Computed values

- ZrTiTa$_{2}$Ir$_{4}$Si$_{4}$ in Pm, monoclinic: LDA near-Fermi-level density of states (DOS, window half-width ≈ 0.4 eV) 0.514 states/eV per atom
- GaAl$_{2}$As$_{3}$ in P3m1, trigonal: GGA-PBE (remark: doubtful) ε$_{∞}$ (isotropic average) 11.21
- ZrPdTe$_{2}$S$_{2}$ in P2/m, monoclinic: r²SCAN crystal density 5.911 g/cc, average nearest-neighbor distance 2.605 Å, unit-cell parameter a 6.138 Å, lattice constant b 3.732 Å, c 6.342 Å, lattice angle β of the conventional cell 91.64 deg
- TlIn3SbBi3 in Amm2, +1.5% biaxial strain in the (001) plane: MACE-MPA-0 (machine-learned potential) volume per atom 31.3 Å³ per atom
- LaAlO$_{3}$ in I4/mcm, tetragonal: LDA (VWN) calculated band gap 3.47 eV [experiment: LaAlO3 (perovskite): band gap 5.6 eV (d-state bandgap)]
- Na$_{2}$CuBr$_{3}$ in P-3m1, trigonal: AM05 m$_{h}$* (harmonic average over directions) 1.917 m0
- W$_{2}$Se$_{3}$S, isolated sheet, +1% uniaxial strain along a shortest lattice vector: HSE06@PBE calculated direct gap E$_{g}$,dir 2.027 eV
- GaAlP$_{2}$ in P3m1, trigonal, at 4 GPa: r²SCAN volume per atom 19.5 Å³ per atom
- NaAs$_{2}$ in Fd-3m, cubic: SevenNet-0 (machine-learned potential) volume per atom 22.6 Å³ per atom
- HfV4C3 in P63/mmc, +1% uniaxial strain along [0001]: GFN1-xTB (tight binding) (remark: doubtful: it relaxed to a cell whose proportions differ from the given one's by over 8%) volume per atom 10.8 Å³ per atom
- Zn$_{4}$GeSiO$_{8}$ in I-4, tetragonal: MACE-MPA-0+D3(BJ) (machine-learned potential) modulus of rigidity (Hill average) 38.39 GPa, Hill Young's modulus E$_{H}$ 104.5 GPa, elastic constant C$_{11}$ 148.2 GPa, elastic constant C$_{12}$ 107.8 GPa, elastic constant C$_{13}$ 111.5 GPa, elastic constant C$_{33}$ 168.6 GPa
- Pd: LDA bulk modulus K 228 GPa [experiment: bulk modulus 181 GPa (fcc, 298 K)]
- Fe$_{3}$Co$_{2}$ in Fmmm, orthorhombic, +1.5% biaxial strain in the (001) plane: GGA-PBEsol magnetization M 2.16 μ_B/atom
- wurtzite InAs in P63mc: GGA-PBE (remark: without LO-TO splitting) highest phonon wavenumber at q = 0 (without LO–TO splitting) 201 cm⁻¹ [experiment: InAs (P63mc): highest zone-centre phonon 217.2 cm⁻¹ (nanostructure, 78 K, Raman scattering)]
- TaNbC$_{2}$ in P-6m2, hexagonal: PET-OMat-S (machine-learned potential) minimum optical phonon frequency ω$_{min}$ at the Γ point (imaginary modes negative) 45.23 cm⁻¹
- BePb$_{4}$SSe$_{4}$ in I4mm, tetragonal: r²SCAN+rVV10 (remark: doubtful: it includes the strain energy of another functional's geometry) enthalpy of formation -0.55 eV/atom
- PdSe$_{2}$ in P6$_{3}$/mmc, hexagonal: TPSS (remark: doubtful: it includes the strain energy of another functional's geometry) E − E$_{pyrite}$ 203.4 meV per atom
- Sr2BiNbO6 in P4/mmm: GGA-PBE near-Fermi-level density of states (DOS, window half-width ≈ 0.2 eV) 0.131 states/eV per atom
- Co$_{4}$GeSi$_{3}$ in R3, rhombohedral, -1% biaxial strain in the (0001) plane: MACE-MPA-0 (machine-learned potential) energy difference ΔE with respect to the unstrained lattice 3.109 meV per atom, mean in-plane stress σ$_{∥}$ (positive = tensile) -4.544 GPa
- orthorhombic Mo$_{2}$C: GGA-PBE enthalpy of formation -0.19 eV/atom [experiment: formation enthalpy -52.3 kJ/mol, or -0.181 eV/atom (orthorhombic, 298 K)]
- NiO in R-3m, rhombohedral, +1% biaxial strain in the (0001) plane: BLYP magnetization M 0.00 μ_B/atom
- Mn$_{2}$CoCuSb$_{2}$ in P-4m2, tetragonal, +1.5% biaxial strain in the (100) plane: revPBE magnetization M 1.33 μ_B/atom
- tetragonal PbTiO3 in P4mm, -1% biaxial strain in the (110) plane: PW91 calculated band gap 1.66 eV
- NbSi$_{3}$C$_{2}$Ge$_{2}$ in P3m1, trigonal: GGA-PBE volume per atom 14.5 Å³ per atom